We ran PET-MAD-S 1.6 (machine-learned potential) on GeHf5N8 (R-3m) and found that its Hill-averaged shear modulus G_H is 93.89 GPa, its isotropic Young's modulus in the Voigt–Reuss–Hill (VRH) scheme is 246.7 GPa, its C11 is 393.4 GPa, its C12 is 152.3 GPa, its C13 is 136.0 GPa and its C33 is 357.3 GPa.
We ran r²SCAN on a two-dimensional structure of SnS (+1.5% biaxial strain in its plane) (remark: doubtful: it relaxed to a cell whose proportions differ from the given one's by over 8%) and found that its IP is 5.10 eV.
We ran GFN1-xTB (tight binding) on BN (F-43m) (-1.5% uniaxial strain along [111]) and found that its atomic volume is 5.8 Å³ per atom. When unstrained BN (F-43m) is measured, the volume is 5.91 Å³/atom (diffraction).
When ZrWO₅ (Pm) is calculated with PET-OMat-S (machine-learned potential), the atomic volume is 14.4 Å³ per atom.